[PBE] HfNiAl [P-62m], no spin: volume = 16 Å³/atom
[mTASK] chalcopyrite CuGaSe2: computed excess of the least direct gap over the band gap in mTASK = 0.00 eV
[PBE] TiV2Sb [No. 131]: computed band gap = 0.0 eV
[r2SCAN] CaLaNiSi2 [No. 12]: density = 4.67 g/cm³, cohesive energy = 4.65 eV/atom, states at Fermi level = 0.52 per eV per atom
[r2SCAN+rVV10] Hf2OsTe2 [No. 160]: net magnetic moment = 0.0 μB/atom
[r2SCAN+rVV10] Na2CeCl6 [No. 148]: formation energy = -2.2 eV/atom
[r2SCAN+U] MnF3 [C2/c], element: Li: mean binding energy of Li in the voids = 4.08 eV per atom, mean voltage on filling with Li = 4.08 V, swelling on filling with Li = 7.4 %, Li atoms taken up per formula unit = 0.5, energy above rivals once filled with Li = 29 meV per atom
[r2SCAN+U] Ca7Mn3F20 [P21/c] (remark: the magnetic order is undecided): net magnetic moment = 0.0 μB/atom
[r2SCAN] LiAs [P21/c]: formation energy = -0.6 eV/atom
[r2SCAN] HfTiO4 [No. 4]: bulk modulus = 205 GPa; vs expt.: HfTiO4 (columbite-type (alpha-PbO2), disordered cations, Pbcn): bulk modulus 147 GPa (ceramic, 300 K, high-pressure x-ray diffraction)
[vdW-DF-cx] MgAl2H8 [No. 12]: density = 1.40 g/cm³, energy above competing phases = 28 meV/atom; vs expt.: MgAl2H8 (P-3m1): density 1.1 g/cm³
[r2SCAN] U11N9 [No. 12]: formation energy = -1.3 eV/atom
[PBE] double perovskite Cs2NaBiI6: volume = 49 Å³/atom
[r2SCAN] ScCrH4 [No. 123]: density = 3.59 g/cm³, cohesive energy = 3.17 eV/atom, states at Fermi level = 0.169 per eV per atom
[HSE06] Li2HfN2 [No. 164]: volume = 10 Å³/atom
[r2SCAN+rVV10] Li2WO4·H2O [Pna21]: net magnetic moment = 0.0 μB/atom